DFT results

* ZrCl3 (zirconium(III) chloride) (P6_3/mcm, no. 193): DFT-LDA unit-cell edge length a 6.171 Å, unit cell dimension c 5.946 Å; vs lab value: a = 6.384, c = 6.134 Å (powder, Guinier X-ray diffraction)
* ZrSe3 (P21/m): HSE06 hybrid DFT static k value 10